Simulation summary

DFT (LDA) predicts that trigonal ordered In0.5Ga0.5P (P3m1, #156) (P3m1 order with 50% unlike pairs) has a lattice constant a of 3.948 Å, a unit-cell parameter c of 13.07 Å, a density of 4.639 g cm⁻³ and a mean nearest-neighbor separation of 2.383 Å. optB88-vdW predicts that tetragonal Sr2ZrSnO6 (P4/mmm, #123) has a calculated minimum direct energy gap of 2.850 eV. DFT (r2SCAN) gives orthorhombic Zn5SSe2Te2 (Imm2, #44) (-2.4% uniaxial strain along [100]) a lattice constant a of 4.009 Å, a cell length b of 4.109 Å, a unit-cell parameter c of 29.17 Å, a density of 5.337 g cm⁻³, a mean nearest-neighbor separation of 2.464 Å and a minimum first-shell distance around Te of 2.593 Å. PET-OMAD-S (machine-learned potential) predicts that Au3In2Sn (C2/m) has a lowest q = 0 optical phonon frequency ν_opt (minus sign if imaginary) of -27.81 cm⁻¹. PW91 gives a free-standing 2D crystal of AgGaSSe a density of states within about 0.2 eV of the Fermi energy of 0.688 states/eV per atom. DFT-PBE gives tetragonal Ti2Rh3Co3 (P-4m2, #115) (+1% biaxial strain in the (001) plane) an atomic volume of 13.0 Å³/atom. rigid-ion Morse (force field) predicts that monoclinic magnesium metasilicate (C2/m, #12) (+1.5% biaxial strain in the (100) plane) (remark: without LO-TO splitting) has a highest Γ-point phonon frequency of 903 cm⁻¹. Experiment gives unstrained MgSiO3 (R-3) a highest zone-centre phonon of 802 cm⁻¹ (powder, 293 K, Raman spectroscopy). MACE-MPA-0+D3(BJ) (machine-learned potential) gives orthorhombic Al2B3N4P (Imm2, #44) a formation energy of -0.87 eV atom⁻¹. DFT-PBE gives hexagonal NbMoAs2 (P-6m2, #187) a density of states within about 0.2 eV of the Fermi energy of 0.705 states/eV per atom. DFT (r2SCAN) gives tetragonal Na6BiAs (P4/mmm, #123) (remark: doubtful: the result may have an error that comes from the set-up or the analysis) a modulus of rigidity (Hill average) of 17.60 GPa, a Young's modulus (Voigt–Reuss–Hill average) of 42.71 GPa, an elastic constant C11 of 78.11 GPa, an elastic constant C12 of 2.68 GPa, an elastic constant C13 of 20.91 GPa and an elastic constant C33 of 20.24 GPa. DFT-PBEsol predicts that rock-salt BaS (Fm-3m) has an average electronic part of the relative permittivity of 4.989, a long-wavelength index of refraction (isotropic average) of 2.234 and a Δn (ne − no) of 0.000. In the lab, BaS (Fm-3m) shows an electronic permittivity of 4.64 (rock-salt) and a refractive index of 2.155 (B1, rock salt, at 589 nm). PW91 predicts that orthorhombic TiVSi4 (F222, #22) has an atomic volume of 13.6 Å³/atom. DFT-PBE gives Nb3S4 (P63/m) an atomic volume of 19.4 Å³/atom. MACE-MPA-0 (machine-learned potential) gives tetragonal cadmium silicon diphosphide (P-4m2, #115) (at 2 GPa) (remark: without LO-TO splitting) a highest Γ-point phonon frequency of 426 cm⁻¹. DFT (r2SCAN) gives trigonal Hf2NbCN2 (P-3m1, #164) a density of 11.75 g cm⁻³, a mean nearest-neighbor separation of 2.256 Å, a lattice constant a of 3.200 Å, a unit-cell parameter c of 7.807 Å and an average Nb-site bond length (6 nearest neighbors) of 2.251 Å. DFT-PBE predicts that tetragonal PF4Cl (P4/nmm, #129) has a formation energy of -1.92 eV atom⁻¹. DFT (r2SCAN) predicts that cubic Na4MnCu3F12 (Im-3m, #229) has a maximum atom-resolved spin moment of 4.220 μ_B. DFT-PBE gives smithsonite (zinc(II) carbonate) (R-3c, #167) (-3% biaxial strain in the (10-10) plane, other dimensions held) (remark: doubtful) a mean in-plane stress (negative in compression) of -8.909 GPa. DFT-PBE gives rhombohedral C3Si2 (R3m, #160) (remark: doubtful) a density of states within about 0.2 eV of the Fermi energy of 0.198 states/eV per atom. PW91 gives tetragonal HfGeSi2O8 (I-4m2, #119) a reciprocal of the direction-averaged inverse hole effective mass of 2.036 mₑ. PET-OMat-S (machine-learned potential) predicts that In2GaAsSb2 (P3m1) (+2% uniaxial strain along [1-100]) has an atomic volume of 32.4 Å³/atom. rev-vdW-DF2 predicts that orthorhombic Ge2NI (Pmn2_1, #31) has a reciprocal of the direction-averaged inverse hole effective mass of 0.381 mₑ. DFT (LDA) gives monoclinic MgZn3SSe3 (Pm, #6) a reciprocal of the direction-averaged inverse hole effective mass of 0.302 mₑ. RPBE predicts that cubic RuNi2Cd (Fm-3m, #225) has a net magnetization of 0.67 μ_B/atom.